Calculated properties

formula & space group & case & experimental value & theory & average volume per atom [Å^3/atom] \\
\hline
Ni3AuSn2 & P63/mmc & - & - & PBEsol & 16.2 \\
C$_{28}$H$_{30}$O$_2$S$_2$ & P$\bar{1}$, no. 2 & - & volume 9.95 Å³/atom (293 K, diffraction) & rVV10 & 9.2 \\
KCu$_4$As$_3$ & P4/mmm, no. 123 & - & - & r2SCAN & 18.9 \\
Mn$_5$ZnGa$_4$ & P4/mmm, no. 123 & - & - & PBEsol & 12.7 \\
Ge$_3$Si$_2$ & Imma, no. 74 & - & - & SevenNet-0 (machine-learned potential) & 22.1 \\
YMnNi$_4$ & F$\bar{4}$3m, no. 216 & - & - & r2SCAN & 13.6 \\
FePtCuNi$_2$ & Pm, no. 6 & ordered, space group Pm, 43% unlike pairs & - & MACE-MPA-0 (machine-learned potential) & 12.6 \\
Ba4ZnAg2Al & Cm & - & - & PBEsol & 34.2 \\